First-principles data

- CdO (Fm-3m), -1.5% uniaxial strain along [001]: HSE06 volume 13.1 Å3/atom [observed: unstrained CdO (Fm-3m): volume 12.95 Å³/atom (diffraction)]
- Mg2Cr2O7 (C2/m, no. 12), moments aligned in the same direction: PBEsol volume 11.7 Å3/atom
- Al3B2Sb5 (I-4m2, no. 119), -3% equibiaxial strain in (001): r2SCAN volume 23.8 Å3/atom
- NbSi3C4 (Amm2, no. 38), external pressure of 6 GPa: BEEF-vdW volume 11.2 Å3/atom
- Ra2LaOsO6 (Fm-3m): PBEsol volume 16.0 Å3/atom
- Pb2HfZrO6 (Fm-3m, no. 225): SevenNet-l3i5 (machine-learned potential) volume 14.6 Å3/atom
- C20H16 (P-1, no. 2): HSE06+D3 volume 9.2 Å3/atom [observed: volume 9.36 Å³/atom (143 K, diffraction)]
- YGeTaO6 (P312, no. 149), -1% equibiaxial strain in (0001): SevenNet-l3i5 (machine-learned potential) volume 12.4 Å3/atom
- FeSn2 (Fddd, no. 70), non-spin-polarized: PBEsol volume 17.9 Å3/atom [observed: FeSn2 (I4/mcm): volume 18.92 Å³/atom (295 K, diffraction)]
- BaZnO2 (P3121), +2% uniaxial strain along [0001]: rigid-ion Morse (force field) volume 17.2 Å3/atom [observed: unstrained BaZnO2 (P3121): volume 17.00 Å³/atom (diffraction)]
- Mg7S2Se2Te3 (R3m): PBEsol volume 27.9 Å3/atom
- TaW3Ir2 (Cmmm, no. 65): r2SCAN volume 15.7 Å3/atom
- TaNb3B4 (Pm-3m, no. 221), uniaxially strained by -0.8% along [110]: r2SCAN volume 12.1 Å3/atom
- Kr (P6_3/mmc, no. 194): r²SCAN+D4 volume 46.8 Å3/atom
- ZrNbZn6 (Amm2, no. 38): MACE-MPA-0 (machine-learned potential) volume 16.0 Å3/atom
- ZrTiCrC (P-6m2, no. 187): SevenNet-l3i5 (machine-learned potential) (remark: doubtful: it relaxed to a cell whose proportions differ from the given one's by over 8%) volume 14.3 Å3/atom